Calculated properties

With PET-MAD-S 1.6+D3(BJ) (machine-learned potential), we obtain for CdZnCl2Br2 [Cm] ((100)-plane biaxial strain: +1%) a ΔE vs. the undeformed cell of 1.238 meV per atom and a half-trace of the in-plane stress tensor (compression negative) of 0.793 GPa. With PBE, we obtain for PbGeC2 [P-4m2] ([110] axis strained uniaxially by +1%) a ΔE vs. the undeformed cell of 0.747 meV per atom and a σ (uniaxial, tension positive) of 1.551 GPa. Calculations on beta-TeO3 with WC yield a volume per atom of 12 Å³ per atom. Measurements on it find a volume of 11.27 Å³/atom (diffraction). With r2SCAN, we obtain for PdTe2 [P-3m1] ((0001)-plane biaxial strain: -3%) a DOS near E_F (about ±0.2 eV) of 0.476 states/eV per atom, a ΔE vs. the undeformed cell of 18.36 meV per atom and a half-trace of the in-plane stress tensor (compression negative) of -3.984 GPa. Calculations on PbGeTi2O6 [P4/mmm] with PBEsol (remark: doubtful) yield an electron effective mass of 0.63 m_0. With r2SCAN, we obtain for Sr3TiV2O9 [P-3m1] a maximum site-projected spin moment of 1.610 Bohr magnetons. Calculations on PbCd2S3 [P1] with mBJ (remark: doubtful: the cells may differ in a second way, such as a distortion that only some of them made, so their differences needn't come from the stated change) yield a theoretical band gap of 2.8 eV. Calculations on ordered In0.25Al0.75Sb [Pmm2] ((100)-plane biaxial strain: -1.5%) with PBE yield a theoretical band gap of 0.7 eV. With PET-MAD-S 1.6 (machine-learned potential), we obtain for SiGe [Pmm2] (+3% biaxial strain in the (001) plane, other dimensions held) a softest optical mode frequency at q = 0 (negative if unstable) of 74.48 cm^-1. With PBE, we obtain for Si3Ge2Sn [P3m1] ([0001] axis strained uniaxially by +0.5%) a unit-cell edge length a of 4.060 angstrom, a unit cell dimension c of 10.07 angstrom, a ρ of 4.022 g cm⁻³, a mean NN distance of 2.461 angstrom, a shortest center-to-vertex distance in the Ge coordination polyhedron of 2.418 angstrom and a longest center-to-vertex distance in the Ge coordination polyhedron of 2.577 angstrom. Calculations on MnAs [Pnma] with revPBE (remark: doubtful) yield a volume per atom of 18 Å³ per atom. With LDA, we obtain for SnMoTe4 [P2/m] a ΔE_f of -0.1 eV/atom. With r2SCAN, we obtain for α-SnO (remark: doubtful: it includes the strain energy of another functional's geometry) a ΔE_f of -1.4 eV/atom. When it is measured, the formation enthalpy is -285.8 kJ/mol (romarchite). Calculations on ordered Si0.5Ge0.25Sn0.25 [P3m1] with PBEsol yield a volume per atom of 24 Å³ per atom. Calculations on ordered Sc0.5Al0.5N [P3m1] (lattice parameters set to GaAlN2 values) with PBE yield a static dielectric constant of 10. With PBE, we obtain for Mn3Fe3C [Fd-3m] a magnetic moment of 1.7 μB/atom.